Task: estimate the PBE result for ZrCo₃B₂ [#191].
Answer: magnetization M 0.00 μ_B/atom

Task: estimate the r2SCAN result for Zr6FeAl2 [P-62m].
Answer: magnetization M 0.00 μ_B/atom

Task: estimate the r2SCAN result for Sc₂PtSn [#62].
Answer: magnetization M 0.00 μ_B/atom

Q: What does optB86b-vdW give for BPN2F2 [P-421m]?
A: The magnetization M is 0.00 μ_B/atom.

Q: What does r2SCAN give for Cs₂Ca(O₂)₂ [#141]?
A: The magnetization M is 0.00 μ_B/atom.

Q: What does r2SCAN give for Ta₂NiC₂ [#139]?
A: The magnetization M is 0.00 μ_B/atom.

Q: What does r2SCAN give for Fe₇ZnC [#119]?
A: The magnetization M is 1.98 μ_B/atom.

Q: What does PBE give for TlVO₃ [#57]?
A: The magnetization M is 0.00 μ_B/atom.

Task: estimate the r2SCAN result for Li5CuO4 [P-1].
Answer: magnetization M 0.00 μ_B/atom

Q: What does r2SCAN give for ScCrC₂ [#59]?
A: The magnetization M is 0.28 μ_B/atom.

Q: What does r2SCAN give for CsBi₂F₇ [#12]?
A: The magnetization M is 0.00 μ_B/atom.

Q: What does r2SCAN give for CuNi₂O₄ [#10]?
A: The magnetization M is 0.00 μ_B/atom.

Task: estimate the r2SCAN result for NaLaFeN₂ [#107].
Answer: magnetization M 0.00 μ_B/atom

Task: estimate the PBE result for Dy2S3 [Pnma] (remark: 4f moments left out).
Answer: magnetization M 0.00 μ_B/atom

Q: What does r2SCAN give for Ti₃PdAl₂ [#166] (remark: the magnetic order is undecided)?
A: The magnetization M is 0.00 μ_B/atom.

Task: estimate the r2SCAN+U result for CrRh₂VO₆ [#146].
Answer: magnetization M 0.50 μ_B/atom

Task: estimate the r2SCAN+rVV10 result for SnTaOF₅ [#2].
Answer: magnetization M 0.00 μ_B/atom

Task: estimate the r2SCAN result for Cs₂KZrF₆ [#139] (remark: the magnetic order is undecided).
Answer: magnetization M 0.00 μ_B/atom

Q: What does r2SCAN+U give for Co₂As₂O₇ [#8]?
A: The magnetization M is 0.00 μ_B/atom.

Task: estimate the r2SCAN result for LiTiCo₂ [#225] (remark: the magnetic order is undecided).
Answer: magnetization M 0.00 μ_B/atom

Q: What does r2SCAN give for Yb₅Ge₃ [#193] (remark: the magnetic order is undecided)?
A: The magnetization M is 0.22 μ_B/atom.

Q: What does r2SCAN give for Li₂Mg₃Ge₂ [#72]?
A: The magnetization M is 0.00 μ_B/atom.

Task: estimate the r2SCAN result for YCo₄Ga [#187].
Answer: magnetization M 0.94 μ_B/atom
Experimentally, YCo4Ga (alloy, P6/mmm) has a saturation moment per atom of 0.7167 μB (4 K, magnetisation to 9 T).

Q: What does r2SCAN give for BaPbBeO₄ [#62]?
A: The magnetization M is 0.00 μ_B/atom.